At the r²SCAN level, InLaPt in No. 189 shows a rigidity modulus of 32 GPa and a modulus of elasticity of 85 GPa.

According to r2SCANh, B8O23Sb8SeSr24 in No. 38 has a ΔEf of -2.53 eV/atom.

At the r2SCAN+rVV10 level, Bi2Zr in No. 58 shows a rigidity modulus of 44 GPa and a modulus of elasticity of 111 GPa.

At the HSE level, Pr2Sn2O7 (praseodymium stannate) in No. 227 shows a ΔEf of -2.58 eV/atom.

According to r2SCAN+rVV10, Mn2ZrS6 in P-3m1 has a rigidity modulus of 27 GPa and a modulus of elasticity of 65 GPa.

At the a Pourbaix diagram (r2SCAN, with tabulated energies of ions and oxides) level, BaNb4O6 in No. 123 (pH: 7) shows an energy above the Pourbaix hull at pH = 7 and E = 1.23 V of 1.59 eV/atom, a fraction of non-O, non-H atoms dissolved or released as gas at pH 7 and 1.23 V of 20 % and a volume of O-bearing solid corrosion products normalized to the volume of material consumed (pH 7, 1.23 V) of 1.2.

In the lab, Nb2O5 (C2/c) shows a density of 5.29 g/cm³ (B, X-ray). In the lab, Nb2O5 (phase not stated) shows a cohesive energy of 6.85 eV per atom (atomization enthalpy at 298 K, from measured heats, thermochemical cycle). According to r²SCAN, B-Nb2O5 in C2/c has a density ρ of 5.22 g/cm³ and an energy of cohesion of 6.76 eV/atom.

According to r2SCAN+rVV10, wurtz-stannite Ag2CdGeS4 has a splitting between the lowest and next conduction bands at the conduction band minimum of 1.23 eV, a minimum VB1–VB2 splitting over states near the VBM of 0.01 eV, a minimum eigenvalue of the hole effective-mass tensor of 0.39 m_0, a maximum eigenvalue of the hole effective-mass tensor of 2.26 m_0, an energy separation between the VBM and the opposite-spin valence band edge of 0.00 eV and an energy separation between the highest and second-highest valence bands at the VBM k-point of 0.05 eV.